## cubic perovskite BaFeO3, +2.4% biaxial strain parallel to (111)
r2SCAN-L results
net spin moment: 0.75 μB per atom
lab value: unstrained BaFeO3 (cubic perovskite, Pm-3m): saturation moment per atom 0.7 μB (powder, in a saturating field, magnetisation)

## monoclinic NiPt (C2/m, no. 12)
r2SCAN results
net spin moment: 0.58 μB per atom
lab value: Ni0.5Pt0.5 (alloy, Fm-3m): saturation moment per atom 0.22 μB (average moment per atom)

## monoclinic VAu5 (P2/m, no. 10)
vdW-DF-cx results
net spin moment: 0.00 μB per atom

## MoMn2Pt (C2/m)
SOGGA11 results
net spin moment: 0.39 μB per atom

## gamma′-Ni3Ga
LDA results
net spin moment: 0.18 μB per atom
lab value: Ni3Ga (Pm-3m): saturation moment per atom 0.122 μB (doped with 1 at.% Fe; printed per Fe atom, magnetization)

## hexagonal MnTe2 (manganese ditelluride) (P6_3/mmc, no. 194)
HSEsol results
remark: not the ground state
net spin moment: 1.09 μB per atom

## TiNiIrSn (I-4m2), on the lattice of TiIrRhSn
AM05 results
net spin moment: 0.22 μB per atom

## rhombohedral KSc2FeO6 (R-3, no. 148), cell parameters taken from KLa2FeO6
HSE06 results
net spin moment: 0.30 μB per atom

## Mg5VO6 (C2/m)
BLYP results
net spin moment: 0.25 μB per atom

## SrCuO6I (P312), +1.5% uniaxial strain along [1-100]
optB88-vdW+U results
net spin moment: 0.22 μB per atom

## BaFeSeO6 (P312), on the lattice of BaFeTeO6
r2SCAN results
remark: doubtful
net spin moment: 0.22 μB per atom

## trigonal Co2AgAl (P3m1, no. 156), +1% uniaxial strain parallel to [1-100]
rMS-RPBEl results
net spin moment: 0.87 μB per atom

## orthorhombic Ti3NbC2N2 (Pmm2, no. 25)
PBEsol results
net spin moment: 0.05 μB per atom

## cubic Sr2FeWO6 (strontium iron tungstate) (Fm-3m, no. 225)
v2-sregTM results
remark: doubtful: the run may have ended in a false, metastable or unconverged electronic or spin state
net spin moment: 0.16 μB per atom

## Ba2CuAuO4 (P4/mmm), -1% biaxial strain in the (100) plane
LDA results
net spin moment: 0.00 μB per atom

## CoSiSO2 (Pmc21), at 4 GPa
MS-B86bl results
net spin moment: 0.20 μB per atom